{"formula": "YPdPb", "sg": "P-62m", "xc": "BEEF-vdW", "volume per atom [Å^3/atom]": 23.6}
{"formula": "CdNb15N16", "sg": "Fmm2", "xc": "DFT (r2SCAN)", "volume per atom [Å^3/atom]": 10.8}
{"formula": "Ba2GeO4", "sg": "Pna21, no. 33", "xc": "DFT (r2SCAN)", "volume per atom [Å^3/atom]": 17.0}
{"formula": "AlGeTe3", "sg": "R-3, no. 148", "xc": "hybrid DFT (HSE06)", "volume per atom [Å^3/atom]": 31.9}
{"formula": "Bi15AlZr8O40", "sg": "P1", "xc": "r2SCANh", "volume per atom [Å^3/atom]": 13.3}
{"formula": "Ca7Ag16MgSe16", "sg": "P-3m1, no. 164", "xc": "r2SCANh", "volume per atom [Å^3/atom]": 22.9}
{"formula": "RuCu2Zn5", "sg": "I4/mmm, no. 139", "xc": "DFT (r2SCAN)", "volume per atom [Å^3/atom]": 13.1}
{"formula": "Cu2ZnGeTe3S", "sg": "P1, no. 1", "xc": "DFT (r2SCAN)", "volume per atom [Å^3/atom]": 24.8}
{"formula": "BaSr3Hf4O12", "sg": "Pm", "xc": "hybrid DFT (HSE06)", "volume per atom [Å^3/atom]": 13.9}
{"formula": "Ga2Al2GeO8", "sg": "C2/m, no. 12", "xc": "DFT (r2SCAN)", "volume per atom [Å^3/atom]": 10.2}
{"formula": "Ca2Pd4Ge3", "sg": "Cmcm, no. 63", "xc": "DFT (r2SCAN)", "volume per atom [Å^3/atom]": 19.7}
{"formula": "BaNi4TlAs4", "sg": "Cmmm", "xc": "DFT (r2SCAN)", "volume per atom [Å^3/atom]": 19.9}
{"formula": "SrPdAl", "sg": "Pbcm, no. 57", "xc": "DFT (r2SCAN)", "volume per atom [Å^3/atom]": 23.1}
{"formula": "Ag8Hf4SbO4(PO4)7", "sg": "P1", "xc": "r2SCANh", "volume per atom [Å^3/atom]": 14.5}
{"formula": "Cu2MgSiSe3S", "sg": "Cm", "xc": "r2SCAN+rVV10", "volume per atom [Å^3/atom]": 20.8}
{"formula": "GeTe2", "sg": "Fdd2, no. 43", "xc": "r2SCAN+rVV10", "volume per atom [Å^3/atom]": 36.5}
{"formula": "SrAu2In2", "sg": "P4/nmm, no. 129", "expt.": "SrAu2In2 (Pnma): volume = 24.10 Å³/atom (273 K, diffraction)", "xc": "DFT (r2SCAN)", "volume per atom [Å^3/atom]": 25.0}
{"formula": "CaAu2P4", "sg": "Fddd, no. 70", "xc": "DFT (r2SCAN)", "volume per atom [Å^3/atom]": 21.6}
{"formula": "AlPO4", "sg": "P21, no. 4", "expt.": "AlPO4 (P3121): volume = 12.86 Å³/atom (diffraction)", "xc": "DFT (r2SCAN)", "volume per atom [Å^3/atom]": 15.3}
{"formula": "Tl3NdS3", "sg": "P21/m, no. 11", "xc": "r2SCAN+rVV10", "volume per atom [Å^3/atom]": 29.9}
{"formula": "CaCu2Sn2", "sg": "P4/nmm, no. 129", "xc": "DFT (r2SCAN)", "volume per atom [Å^3/atom]": 21.0}
{"formula": "La2Pd6B", "sg": "Fm-3m, no. 225", "xc": "DFT (r2SCAN)", "volume per atom [Å^3/atom]": 17.4}
{"formula": "FeCo4Al", "sg": "P3m1, no. 156", "xc": "r2SCAN+rVV10", "volume per atom [Å^3/atom]": 11.3}
{"formula": "CuAlSnSe4", "sg": "I-4, no. 82", "xc": "r2SCAN+rVV10", "volume per atom [Å^3/atom]": 24.6}